Computed values

DFT-PBE gives Mg₂Pb [Fm3̄m] (remark: doubtful) a mean density of states in a window of roughly ±0.2 eV centred on EF of 0.095 states/eV per atom.
DFT (LDA) gives As₃B₅N₂ [Imm2] (cell parameters taken from B₅N₂P₃) a mean density of states in a window of roughly ±0.2 eV centred on EF of 0.019 states/eV per atom.
LDA (VWN) gives Co₂HfSi₂ [I4/mmm] (at 8 gigapascals) a mean density of states in a window of roughly ±0.2 eV centred on EF of 0.495 states/eV per atom.
DFT (r2SCAN) predicts that C₄Nb₃Ta [Imm2] has a mean density of states in a window of roughly ±0.2 eV centred on EF of 0.791 states/eV per atom.
RPBE predicts that RuCoNiSi6 [P3m1] has a mean density of states in a window of roughly ±0.2 eV centred on EF of 0.368 states/eV per atom.
DFT-PBE gives NbO₃Sr [Imma] a mean density of states in a window of roughly ±0.2 eV centred on EF of 0.242 states/eV per atom.
DFT-PBE gives Si₂TaV [Immm] a mean density of states in a window of roughly ±0.2 eV centred on EF of 0.579 states/eV per atom and an average vF of 5.515 10⁵ m/s.
DFT (LDA) predicts that Re2SeTe3 [P3m1] has a mean density of states in a window of roughly ±0.2 eV centred on EF of 1.044 states/eV per atom and a maximum local spin moment of 0.000 Bohr magnetons.
DFT (r2SCAN) gives Sn2CGe [Pmn21] a mean density of states in a window of roughly ±0.2 eV centred on EF of 0.071 states/eV per atom.
DFT-PBE predicts that Nb2IrNiSi2 [R-3m] has a mean density of states in a window of roughly ±0.2 eV centred on EF of 0.422 states/eV per atom.
DFT (LDA) gives CoMoSi [P6̄2m] (uniaxial strain ∥ [112̄0]: -0.75%) a mean density of states in a window of roughly ±0.2 eV centred on EF of 1.168 states/eV per atom.
DFT-PBE gives Cd₃SeTe₂ [C222] (under biaxial strain of -3% in the (100) plane) a mean density of states in a window of roughly ±0.2 eV centred on EF of 0.008 states/eV per atom, a strain energy per atom of 11.49 meV per atom and a mean in-plane stress σ∥ (positive = tensile) of -1.990 GPa.
PW91 predicts that an isolated sheet of INNb has a mean density of states in a window of roughly ±0.2 eV centred on EF of 0.850 states/eV per atom.
GFN1-xTB (tight binding) predicts that CGeSi₂ [P4̄m2] (uniaxial strain ∥ [110]: +1.6%) has a mean density of states in a window of roughly ±0.2 eV centred on EF of 0.098 states/eV per atom, a strain energy per atom of 1.573 meV per atom and a uniaxial stress (+ tensile, − compressive) of 2.034 GPa.
DFT (r2SCAN) predicts that Ag [Fm-3m] has a mean density of states in a window of roughly ±0.2 eV centred on EF of 0.257 states/eV per atom, an average vF of 14.73 10⁵ m/s, a GH of 30.47 GPa, a Young's modulus (Voigt–Reuss–Hill average) of 83.23 GPa, a ν_VRH of 0.366 and a vL (polycrystal) of 3.728 km/s. In the lab, it shows a shear modulus of 28.6 GPa, a Young's modulus of 75.8 GPa (fcc), a Poisson's ratio of 0.37 (polycrystal, 295 K) and a longitudinal speed of sound of 3.6 km/s (approximate).
SCAN predicts that B2 AlNi [Pm3̄m] has a mean density of states in a window of roughly ±0.2 eV centred on EF of 0.400 states/eV per atom and an average vF of 7.191 10⁵ m/s.